Simulation summary

When HfPb2 (No. 129) is calculated with DFT-HSE06, the lowest ω_opt(Γ) (< 0 if imaginary) is 20.51 1/cm.
We ran HSE06+BSE on AlNbO4 (No. 65) (+1.5% [100] uniaxial strain) and found that its EB of the lowest-lying direct exciton is 0.555 eV.
We ran rev-vdW-DF2 on Ta2Mo2S7Se (No. 156) and found that its calculated VBM–CBM gap is 0.00 eV.
We ran DFT-PBEsol on SrCu2SiS3Se (No. 1) (+1.6% biaxial strain in (001), no Poisson relaxation) and found that its static dielectric constant κ is 12.8.
When ZrVCo (No. 74) is calculated with DFT-HSE06 (remark: doubtful: it relaxed to a cell whose proportions differ from the given one's by over 8%), the E_f is -0.03 eV per atom.
We ran DFT-PBEsol on Ti4Al3 (No. 191) (remark: without LO-TO splitting) and found that its ω_max(Γ) is 500 1/cm.
When BaScPdCd (No. 160) is calculated with DFT-PBEsol, the E_f is -0.37 eV per atom.
We ran r2SCAN+rVV10 on GeNb3C3Sn (No. 25) and found that its lowest ω_opt(Γ) (< 0 if imaginary) is 39.12 1/cm.
When K2Pb2Se3 (No. 12) is calculated with DFT-r2SCAN, the lowest ω_opt(Γ) (< 0 if imaginary) is 22.00 1/cm, the orientationally averaged electronic relative permittivity εr,∞ is 6.061 and the zero-frequency electronic refractive index (directional average) is 2.462.
When MgRuGa (Cmcm) is calculated with DFT-r2SCAN, the electron-phonon resistivity at 300 K is 27.8 μΩ cm.
We ran DFT-HSE06 on CoPt3Si8 (No. 221) and found that its E_f is -0.48 eV per atom.
We ran DFT-HSE06 on CaNbNO2 (P4mm) and found that its V/N is 13.7 A^3/atom.
When Sr3SSe2 (No. 164) (uniaxial [1-100] strain of +1%, laterally clamped) is calculated with PET-MAD-S 1.6 (machine-learned potential) (remark: without LO-TO splitting), the ω_max(Γ) is 241 1/cm.
When NiAuTe (No. 129) is calculated with HISS, the lowest ω_opt(Γ) (< 0 if imaginary) is 38.41 1/cm.
We ran AM05 on Ca2HFCl2 (P-4m2) and found that its orientationally averaged electronic relative permittivity εr,∞ is 3.461, its zero-frequency electronic refractive index (directional average) is 1.861 and its double refraction (ne − no) is 0.002.
When PtV2S4Se2 (No. 12) (cell parameters taken from PtNb2S4Se2) is calculated with r2SCAN+D3(BJ) (remark: without LO-TO splitting), the ω_max(Γ) is 382 1/cm.
When InGaAl2P4 (No. 111) is calculated with DFT-r2SCAN, the calculated lowest direct band-gap energy E_dir is 1.915 eV.
When Ru5Al (No. 189) is calculated with DFT-r2SCAN, the e-ph resistivity at room temperature (I ∥ ab) is 65.82 μΩ cm, the phonon-limited resistivity along the c axis at room temperature is 67.80 μΩ cm, the λ is 1.046 and the electronic mean free path at room temperature is 1.588 nm.
When Cd3Zn2S3Se2 (No. 160) is calculated with Stillinger-Weber (force field), the K0 is 67 GPa.
We ran r2SCAN+rVV10 on AgNi2Sn (No. 123) and found that its calculated VBM–CBM gap is 0.00 eV.
We ran DFT-r2SCAN on Ti2Au2In3Ga (No. 69) and found that its theoretical density is 10.21 g/cm3, its average nearest-neighbour interatomic distance is 2.923 Å, its cell parameter a is 8.103 Å, its b-axis lattice constant is 8.427 Å, its unit-cell edge length c is 8.614 Å and its average distance between In and its 12 nearest neighbours is 2.964 Å.
When HfZr3CN2 (No. 44) is calculated with DFT-PBEsol, the K0 is 217 GPa.
When Bi4S4I3Cl (No. 8) is calculated with PET-OMat-S+D3(BJ) (machine-learned potential), the G_VRH is 11.58 GPa, the aggregate Young's modulus Y (VRH) is 29.53 GPa and the Poisson's ratio (Hill) is 0.275.
When CsLiO (P4/nmm) is calculated with DFT-PBEsol (remark: doubtful: the k-mesh, or the interpolation on it, may be too coarse), the lattice contribution to the c-axis thermal conductivity at room temperature is 0.293 W m⁻¹ K⁻¹.
When L12 TiPt3 (at 8 GPa) is calculated with DFT-r2SCAN, the V/N is 14.6 A^3/atom. In experiments on TiPt3 (Pm-3m) at ambient pressure, the volume is 14.80 Å³/atom (diffraction).
We ran DFT-r2SCAN on TiMoPt2Al4 (Pmmm) and found that its V/N is 14.9 A^3/atom.
When Zn2SiGePAs3 (P1) is calculated with WC, the V/N is 21.7 A^3/atom.
We ran PBEsol+D3(BJ) on Ga2AlP2As (No. 156) and found that its K0 is 86 GPa.
When YPdSi2 (No. 166) is calculated with DFT-r2SCAN, the electron-phonon resistivity at 300 K is 24.2 μΩ cm.
We ran GFN1-xTB (tight binding) on B2NP (R3m) and found that its K0 is 220 GPa.
We ran DFT-PBEsol on Ir2TiAl4 (R-3m) and found that its density of states within about 0.2 eV of the Fermi energy is 0.344 states/eV per atom, its G_VRH is 65.23 GPa, its aggregate Young's modulus Y (VRH) is 173.7 GPa, its second-order elastic constant C11 is 286.3 GPa, its second-order elastic constant C12 is 164.3 GPa and its second-order elastic constant C13 is 86.49 GPa.
We ran DFT-HSE06 on NiZrO3 (No. 148) ((10-10) biaxial strain, ε = +0.5%) (remark: without LO-TO splitting) and found that its ω_max(Γ) is 670 1/cm.